First-principles data

ZrSn2S4Se2 (Cm) was studied in PET-OMat-S+D3(BJ) (machine-learned potential), where its heat of formation equals -0.8 eV per atom.
Within HSE06, Nb$_{2}$WHfO$_{8}$ (Cmmm, orthorhombic) (lattice fixed to that of Nb$_{2}$WTiO$_{8}$) (remark: doubtful) is found to have a computed bandgap of 0.3 eV.
C$_{16}$H$_{4}$Cl$_{4}$N$_{4}$ (P$\bar{1}$, triclinic) (+1% equibiaxial strain in (001)) was studied in r2SCAN+D3(BJ), where its strain energy equals 0.133 meV/atom and its avg. in-plane stress (+ = tension) equals 0.187 GPa.
Within HSE06, HfW$_{2}$N$_{3}$ (P2$_{1}$/m, monoclinic) is found to have a density of states within about 0.4 eV of the Fermi energy of 0.203 states/eV per atom.
MnAu$_{2}$Ag$_{6}$ (P$\bar{1}$, triclinic) ([100] axis strained uniaxially by -1%) was studied in WC, where its density of states within about 0.2 eV of the Fermi energy equals 0.355 states/eV per atom, its near-E$_{F}$ spin polarization equals -19.97 % and its maximum local spin moment equals 4.016 Bohr magnetons.
Within MACE-MPA-0 (machine-learned potential), Mg$_{6}$GeO$_{8}$ (Fm$\bar{3}$m, cubic) (-0.8% equibiaxial strain in (001)) is found to have a volume per atom of 10 Å3/atom.
Within r2SCAN, SrCrO$_{2}$ (P4/mmm, tetragonal) is found to have a volume per atom of 14 Å3/atom.
Within BEEF-vdW, Ti$_{4}$FeCo$_{3}$ (I4/mmm, tetragonal) (I4/mmm ordered phase, 50% dissimilar pairs) (remark: doubtful: it includes the strain energy of another functional's geometry) is found to have a total energy with respect to the P4/mmm-ordered phase of -0.291 meV/atom.
In experiments on Bi2Ir2O7 (Fd-3m), the band gap is 0 eV (a metal, no gap). bismuth iridate pyrochlore was studied in SCAN, where its computed bandgap equals 0.0 eV.
Ba2AgLiTe2F2 (P-4m2) was studied in LDA, where its hole effective mass m$_{h}$* harmonically averaged over directions equals 0.477 mₑ.
Sc$_{4}$Si$_{2}$N (I4/mmm, tetragonal) was studied in PET-OMat-S (machine-learned potential), where its volume per atom equals 18 Å3/atom.
Within PBEsol, TaMoCo$_{5}$Ru (P4/mmm, tetragonal) (remark: without LO-TO splitting) is found to have a highest-frequency Γ mode without LO–TO splitting of 270 cm⁻¹.
C$_{12}$H$_{4}$F$_{4}$Cl$_{2}$Se$_{2}$ (P$\bar{1}$, triclinic) was studied in HSE06+D3, where its computed minimum direct band gap equals 2.667 eV.
Within LDA, Cs$_{4}$RbCuSb$_{2}$ (R$\bar{3}$m, rhombohedral) (+2% axial strain along [1$\bar{1}$00] at fixed cross-section) (remark: doubtful: the gap is so narrow that the bands may be inverted) is found to have a hole effective mass m$_{h}$* harmonically averaged over directions of 0.875 mₑ.
4H(a)-tantalum(IV) selenide was studied in TASK, where its density of states within about 0.4 eV of the Fermi energy equals 0.598 states/eV per atom.
Within r2SCAN, AlTiO3 (#62) is found to have a density ρ of 4.558 g/cm^3, a mean distance to the closest neighbouring atom of 1.913 Å, a cell parameter a of 5.194 Å, a b of 7.101 Å, a c lattice constant of 4.854 Å and a ⟨d⟩ from the Ti site to its 8 NNs of 2.227 Å.
Zr3TiO8 (P-43m) was studied in HSE06 (remark: doubtful), where its electron band mass equals 2.49 mₑ.
FeCo$_{2}$Ni (I$\bar{4}$m2, tetragonal) (+0.8% equibiaxial strain in (001)) was studied in HISS (remark: doubtful: the cells may be in different spin or electronic states, so their differences needn't come from the stated change), where its magnetic moment per atom equals 2.0 μB/atom.
Sn$_{4}$S$_{3}$Te (Cmmm, orthorhombic) (under 8 GPa) was studied in PBEsol, where its computed bandgap equals 0.0 eV.
Within v2-sregTM, YPd$_{5}$Se (P4/mmm, tetragonal) ([001] axis strained uniaxially by +3%) is found to have an optical reflectivity at a wavelength of 589 nm of 53.83 %, an index of refraction at 589 nm of 3.146, an imaginary refractive index (589 nm) of 3.172, an index of refraction at 193 nm of 1.313 and an imaginary refractive index (193 nm) of 1.703.
Ge$_{6}$SiC (P3m1, trigonal) (-1.2% equibiaxial strain in (0001)) was studied in GFN1-xTB (tight binding), where its volume per atom equals 21 Å3/atom.
Experimentally, HoSe (Fm-3m) has a volume of 22.91 Å³/atom (diffraction). Within r2SCAN, holmium monoselenide (I4/mmm, tetragonal) is found to have a volume per atom of 24 Å3/atom.
Within HSEsol, MoPd$_{3}$Rh$_{5}$ (Imm2, orthorhombic) is found to have a computed bandgap of 0.0 eV.
NaLiTiTeO$_{6}$ (R3, rhombohedral) was studied in HSE06+BSE, where its median of the optical transition energies equals 8.337 eV.